How well do first-principles methods describe LiGaSi2O6 (P21/c)?

Volume. Calculations give 10.07 Å³/atom with r²SCAN. In the lab it is 10.06 Å³/atom (225 K, diffraction) and 10.03 Å³/atom (100 K, diffraction).